DFT results

crystal; symmetry; system; experimental value; theory; remark; result
rubidium metaborate (RbBO2); R-3c, No. 167; -; a = 13.157, c = 7.743 Å (293 K); revPBE; -; "lattice constant a 13.484 Å; lattice constant c 8.407 Å"
rocksalt calcium sulphide; Fm-3m, No. 225; -; zone-centre TO phonon 229 cm⁻¹; RPBE; -; TO phonon at Γ 199 cm⁻¹
BaHgSe2; Pmc21; on the r2SCAN+rVV10 structure; band gap 1.56 eV (optical diffuse reflectance spectroscopy); G0W0 from PBE; -; calculated band gap 1.68 eV
Ag2PdO2; Immm; -; -; PBE; -; formation energy -0.19 eV per atom
Sr2Co2O5; Ima2; -; -; r2SCAN+U; -; magnetic moment 0.22 μB per atom
diopside (CaMgSi2O6); C2/c; -; -; HSEsol; -; calculated band gap 7.03 eV
cesium cadmium telluride Cs2Cd3Te4; Ibam, No. 72; -; -; RPBE; -; formation energy -0.76 eV per atom
delta-cesium tin triiodide; -; -; -; r2SCAN, corrected for spin-orbit coupling; -; formation energy -1.05 eV per atom
wurtzite zinc(II) oxide; -; -; band gap 3.4 eV (0 K); HSE06+D3; -; calculated band gap 2.56 eV
delafossite copper indium oxide; R-3m, No. 166; -; -; BLYP; the highest of several in any direction; LO phonon at Γ 640 cm⁻¹
Cu2O5S2Sc2Sr3; I4/mmm, No. 139; -; -; vdW-DF3-opt2; -; formation energy -2.61 eV per atom
strontium bismuth oxide SrBi2O6; P-31m, No. 162; -; a = 5.541, c = 5.34 Å (diffraction); PBE; -; "lattice constant a 5.642 Å; lattice constant c 5.444 Å"
scandium germanide Sc5Ge3; P63/mcm, No. 193; -; -; PET-OMATPES (a learned potential that was trained on r2SCAN), at its own relaxed structure and not DFT's; -; volume 20.2 Å³ per atom
CaMgSi; Pnma; -; a = 7.475, b = 4.427, c = 8.315 Å (296 K, diffraction, on the paper's own axes); r2SCAN+D4; -; "lattice constant a 7.453 Å; lattice constant b 4.417 Å; lattice constant c 8.246 Å"
sodium iodide (NaI); Fm-3m, No. 225; -; band gap 5.9 eV (at an uncertain temperature); r2SCANh; -; calculated least direct gap 4.99 eV
scheelite-type barium molybdate; -; -; -; LDA; of the electrons alone, at long wavelengths; "refractive index 1.95; birefringence 0.000815"
rocksalt potassium bromide; Fm-3m, No. 225; -; shear modulus 8 GPa (polycrystal, 97% dense), Young's modulus 26.9 GPa (cubic, single crystal), Poisson's ratio 0.3 (rocksalt), C11 34.5 GPa (293 K), C12 5.8 GPa (adiabatic); revPBE+D3; -; "isotropic shear modulus 7.73 GPa; isotropic Young's modulus 19.7 GPa; isotropic Poisson's ratio 0.272; elastic constant C11 37.5 GPa; elastic constant C12 2.8 GPa; elastic constant C13 2.8 GPa"
α-tin; Fd-3m, No. 227; -; band gap 0 eV (at an unstated temperature); RPBE; -; calculated band gap 0.00 eV
columbite cobalt niobate; -; -; a = 14.134, b = 5.702, c = 5.038 Å (orthorhombic columbite, 2.5 K, Pbcn setting, diffraction, on the paper's own axes); revPBE+D3; D3 may have made this false; "lattice constant a 14.108 Å; lattice constant b 5.745 Å; lattice constant c 5.036 Å"
K2Ca(CO3)2; R-3m; -; a = 5.38, c = 18.12 Å (bütschliite); LAK; -; "lattice constant a 5.375 Å; lattice constant c 17.929 Å"
europium(II) oxide (EuO); Fm-3m, No. 225; -; C11 190 GPa (ultrasonic velocity), C12 42.5 GPa (78 K); HSE06+D3; -; "isotropic shear modulus 66.0 GPa; isotropic Young's modulus 163 GPa; isotropic Poisson's ratio 0.232; elastic constant C11 216 GPa; elastic constant C12 44.2 GPa; elastic constant C13 44.2 GPa"
beryllium aluminum oxide (BeAl2O4); Pnma, No. 62; with r2SCAN cell and atomic positions; band gap 9.0 eV (chrysoberyl, single crystal); mTASK; -; calculated least direct gap 9.25 eV
strontianite (strontium carbonate); Pnma, No. 62; -; -; optB86b-vdW; -; "elastic constant C33 106 GPa; elastic constant C44 37.9 GPa; elastic constant C66 27.0 GPa"
SmScO3; Pnma; on the r2SCAN structure; SmScO3 (Pnma): band gap 5.55 eV (film, ellipsometry); HSE06; 4f levels left out; calculated band gap 6.23 eV